{"compound": "NiAs-type manganese(II) selenide", "system": "+1% biaxial strain parallel to (0001)", "method": "SevenNet-l3i5 (machine-learned potential)", "remark": "without LO-TO splitting", "highest optical phonon frequency at Γ [1/cm]": 213}
{"compound": "GaAl₅P₆", "space_group": "#157", "system": "-1.6% biaxial strain parallel to (0001)", "method": "GGA-PBE", "out-of-plane strain normal to (0001) [%]": 0.769}
{"compound": "gallium(III) antimonide", "system": "sheet, fixed AlSb cell", "method": "LDA+SOC", "remark": "doubtful", "workfunction [eV]": 4.29}
{"compound": "spinel CdCr2S4", "space_group": "Fd-3m", "system": "+1% biaxial strain in the (001) plane", "method": "GGA-PBEsol", "largest atomic spin magnetic moment [μ_B]": 2.925, "experimental value": "unstrained CdCr2S4 (normal cubic spinel, Fd-3m): ordered moment 3 μB (single crystal, for Cr, 2 K, SQUID magnetometry)"}
{"compound": "Ge₅SnN₈", "space_group": "#6", "system": "-1% biaxial strain parallel to (100)", "method": "GGA-PBE", "E_strained − E_unstrained [meV/atom]": 2.288, "mean in-plane stress (negative in compression) [GPa]": -2.731}
{"compound": "ScInGaN3", "space_group": "P3m1", "method": "GGA-PBEsol", "me* [m_0]": 0.37}
{"compound": "ZnBe₅Hg₃Cd₃S₁₂", "space_group": "#157", "system": "-1.5% biaxial strain parallel to (0001)", "method": "HSE06@PBE", "computed band-gap energy [eV]": 1.66}
{"compound": "Sn2Se3S", "space_group": "R-3m", "method": "HSE06 hybrid DFT", "computed lowest direct band-gap energy E_dir [eV]": 1.127}
{"compound": "SnHfSr₃O₇", "space_group": "#107", "system": "+0.75% biaxial strain parallel to (001)", "method": "MACE-MPA-0 (machine-learned potential)", "E_strained − E_unstrained [meV/atom]": 1.334, "mean in-plane stress (negative in compression) [GPa]": 1.889}
{"compound": "InGa2Al3N6", "space_group": "P3m1", "method": "GGA-PBEsol", "atomic volume [Å³ per atom]": 11.6}
{"compound": "Cd3Se2Te", "space_group": "I4/mmm", "method": "PET-OMat-S (machine-learned potential)", "remark": "without LO-TO splitting", "highest optical phonon frequency at Γ [1/cm]": 136}
{"compound": "TiSnVSe₆", "space_group": "#156", "method": "GGA-PBE", "remark": "doubtful: it includes the strain energy of another functional's geometry", "heat of formation [eV/atom]": -0.63}
{"compound": "NbRb₃O₈", "space_group": "#121", "method": "vdW-DF-cx", "atomic volume [Å³ per atom]": 16.6}
{"compound": "titania(B)", "space_group": "#12", "method": "SevenNet-l3i5 (machine-learned potential)", "Hill shear modulus [GPa]": 56.62, "Hill Young's modulus EH [GPa]": 153.2, "experimental value": "TiO2 (phase not stated): Young's modulus 283 GPa (298 K, isotropic average from single-crystal elastic constants); TiO2 (rutile, P42/mnm): shear modulus 112.44 GPa (single crystal, 298 K, Hill average from single-crystal constants, ultrasonic pulse)"}
{"compound": "SnSi₆C₃", "space_group": "#8", "method": "GFN1-xTB (tight binding)", "near-Fermi-level density of states (DOS, window half-width ≈ 0.2 eV) [states/eV per atom]": 0.314}
{"compound": "CoRuSi₄", "space_group": "#166", "method": "optB86b-vdW", "near-Fermi-level density of states (DOS, window half-width ≈ 0.2 eV) [states/eV per atom]": 0.323}